DFT results

Crystal & Space group & System & measured & Method & Formation enthalpy [eV per atom] \\
\hline
CuRu3O12 & R3c & - & - & r2SCAN+U & -0.8 \\
rhombohedral La-Zn compound La2Zn17 & R-3m & - & formation enthalpy -473 kJ/mol (give or take 0.036, at 298 K, by solution calorimetry in tin) & r²SCAN & -0.3 \\
KPb2F5 & P21/c & - & - & r²SCAN & -2.6 \\
Cs2Au3 & Immm & - & - & rev-vdW-DF2 & -0.3 \\
trigonal LaTiSbO6 & P312 & - & - & r²SCAN & -2.8 \\
orthorhombic cesium mercury scandium selenide CsHgScSe3 & Cmcm & - & - & HSEsol & -1.3 \\
orthorhombic zirconium tungsten nitride ZrW2N4 & Pnnm & - & - & r²SCAN & -1.1 \\
trigonal cobalt nickel zinc silicide Co2Ni2ZnSi5 & P-3m1 & - & - & GGA-PBEsol & -0.5 \\
monoclinic Ba4YBi2TaO12 & P2/m & - & - & r²SCAN & -2.7 \\
trigonal lead bismuth telluride Pb5BiTe6 & P-3m1 & - & - & vdW-DF-cx & -0.3 \\
orthorhombic strontium thulium indium oxide SrTmInO4 & Pmc2_1 & - & - & r²SCAN & -3.0 \\
GaHf2NbO8 & I-42m & - & - & GGA-PBEsol & -2.9 \\
monoclinic AlTaO4 (aluminium tantalate) & P2/c & - & - & HSE & -3.0 \\
Be9Sb2SiTe8 & P-4m2 & - & - & r2SCAN+rVV10 & -0.4 \\
cubic Cs2S (caesium sulphide) & Fm-3m & - & Cs2S (Pnma): formation enthalpy -360 kJ/mol (298 K) & HSE06+D3 & -1.2 \\
cubic silver vanadium telluride Ag3VTe4 & P-43m & - & - & r2SCAN+rVV10 & -0.1 \\
orthorhombic indium tantalum sulfide InTaS3 & Pnma & - & - & r2SCAN+rVV10 & -0.9 \\
rhombohedral zinc silicide Zn4Si & R-3m & - & - & r²SCAN & 0.2 \\
tetragonal Sc2O2Se & I4/mmm & - & - & HSEsol & -3.2 \\
cubic copper zinc sulfide Cu3ZnS4 & P-43m & - & - & r²SCAN & -0.4 \\
hexagonal Pd-Ag compound PdAg & P6_3/mmc & - & - & r²SCAN & -0.1 \\
Pb3Ta4O13 & R3m & - & - & r²SCAN & -2.6 \\
tetragonal actinium cobalt carbide AcCoC2 & P4_1 & - & - & r²SCAN & -0.2 \\
hexagonal strontium indium gallium arsenide SrInGaAs2 & P6_3mc & - & - & r²SCAN & -0.8 \\
K3BSe3 & P63/m & - & - & r²SCAN & -1.0 \\
Tl2BaO4 & P21/m & - & - & r2SCANh & -1.4 \\
Y7O6F9 & P2/c & no spin & - & r²SCAN & -4.3 \\
ReRuB2 & P-6m2 & - & - & r²SCAN & -0.3 \\
Si(SeO3)2 & Pa-3 & - & - & r2SCAN+rVV10 & -1.5 \\
ScTc2SiC & Cmcm & - & - & r²SCAN & -0.5 \\
rhombohedral SrTiO3 (strontium titanium oxide) & R-3c & - & SrTiO3 (Pm-3m): formation enthalpy -1671 kJ/mol (298 K, Kubaschewski's thermochemical tables) & HSEsol & -3.4 \\
rhombohedral hafnium mercury carbide Hf2HgC & R-3m & - & - & r²SCAN & -0.7 \\